Simulation summary

When Pt1 S2 (1T layered, P-3m1) is measured, the band gap is 1.03 eV (few layers, film, 3.8 nm, 77 K, STS). Calculations on an atomically thin sheet of trigonal Pt1 S2 in P3̄m1 (2L) with HSE03 yield a calculated band gap of 1.3 eV.
In the lab, O1 Sn1 (P4/nmm) shows a band gap of 0.7 eV. Calculations on orthorhombic O1 Sn1 in Pmn2₁ with GLLB-SC yield a calculated band gap of 2.6 eV.
Calculations on an atomically thin sheet of hexagonal In2 S1 Se1 in P6₃mc (3L) with r2SCAN yield a calculated band gap of 1.4 eV.
With HSE06@PBE, we obtain for orthorhombic Ge1 O4 Si1 in C222₁ a calculated band gap of 6.1 eV.
With r2SCAN, we obtain for C40 MoSi₂ a calculated band gap of 0.2 eV.
When bulk LaCl3 (P63/m) is measured, the band gap is 7.0 eV. With PBE, we obtain for hexagonal LaCl₃(0001) (film 4.4 angstroms in thickness) a calculated band gap of 4.5 eV.
Calculations on triclinic Hf1 O8 Ti1 Zr2 in P1 with LDA yield a calculated band gap of 3.1 eV.
With PBE0@PBE, we obtain for an atomically thin sheet of rhombohedral Se2 Sn1 Zn1 in R3m (2L) a calculated band gap of 2.0 eV.
Experimentally, bulk Al (Fm-3m) has a band gap of 0 eV (a metal, no gap). With PBE, we obtain for the (0001) surface of dhcp Al in P63/mmc (11.6 Å film) a calculated band gap of 0.0 eV.
Experimentally, GaTe0.5Se0.5 (alloy, monoclinic, C2/m) has a band gap of 1.8 eV (nanostructure, photoluminescence). Calculations on rhombohedral Ga2 Se1 Te1 in R3m with PBE0@PBE yield a calculated band gap of 1.3 eV.
Calculations on orthorhombic Sc1 Si4 V1(110) in F222 (film 8.3 angstroms in thickness) with PBE yield a calculated band gap of 0.0 eV.
Calculations on pyrite-type ZnSe₂(110) in Pa3̄ (film 4.5 angstroms in thickness) with HSE06@PBE yield a calculated band gap of 2.0 eV.
Calculations on cubic Al1 Cs1 O2 in Fd3̄m with HSE06 yield a calculated band gap of 5.9 eV.
With HSE06, we obtain for tetragonal O6 Pb2 Ti1 Zr1 in P4mm a calculated band gap of 3.5 eV.
Measurements on bulk Pd (Fm-3m) find a band gap of 0 eV (a metal, no gap). With LDA, we obtain for the (111) surface of Pd in Fm-3m (9.0 Å film) a calculated band gap of 0.0 eV.
Calculations on In2GaAl2P5 in Cm with HSE06@PBE yield a calculated band gap of 2.1 eV.